tetragonal HfWO4 [P4/mmm, #123] by PBEsol → volume 10 Å³/atom
rhombohedral RuScAl2O6 [R3, #146] by SevenNet-0 (machine-learned potential) → elastic constant C44 73.10 GPa, Poisson's ratio (Hill average) 0.323, longitudinal speed of sound in a polycrystal 7.389 km/s, transverse speed of sound in a polycrystal 3.780 km/s, elastic Debye temperature 586.8 K
tetragonal nickel(II) sulfide [P4_2/mmc, #131] by PBEsol → volume 15 Å³/atom [measured: NiS (R3m): volume = 14.02 Å³/atom (diffraction)]
monoclinic ordered Rb0.5Na0.5BiF4 [P2/m, #10] by PBEsol → volume 17 Å³/atom
Mg2ZnO3 [P-3m1] by GW (G0W0 from PBE) → calculated band gap 5.0 eV
Ge2As2Te5 [P-3m1], +1.5% uniaxial strain along [11-20] by GW (G0W0 from PBE) (remark: doubtful: the k-points may have missed a band edge, or a crossing of bands) → calculated smallest direct gap 0.447 eV
orthorhombic ordered Hf0.25Zr0.25Ti0.5O2 [Imm2, #44], (001)-plane biaxial strain: +1.6% by PBEsol → lattice constant a 6.773 Å, lattice constant b 6.786 Å, lattice constant c 6.116 Å, density 5.830 g/cm³, mean distance to the nearest neighbour 1.969 Å, shortest distance from Hf to its first shell of neighbours 2.072 Å
tetragonal ordered NiIn0.5Al0.5 [P4/mmm, #123] by MACE-MPA-0 (machine-learned potential) → volume 14 Å³/atom
MgZnW2O8 [P2], +0.5% uniaxial strain along [001] by PBE → calculated band gap 3.1 eV
tetragonal Pb3SnTi2O9 [P4/mmm, #123] by PBE → calculated band gap 1.8 eV
orthorhombic HfW2Ta3N6 [Pmm2, #25] by r²SCAN (remark: doubtful: it includes the strain energy of another functional's geometry) → formation energy -0.8 eV/atom
rhombohedral SrHfCO [R3m, #160], (0001)-plane biaxial strain: -0.8% by PBE → lattice constant a 3.401 Å, lattice constant c 17.94 Å, density 8.151 g/cm³, mean distance to the nearest neighbour 2.355 Å, shortest distance from Hf to its first shell of neighbours 2.214 Å, longest distance from Hf to its first shell of neighbours 2.428 Å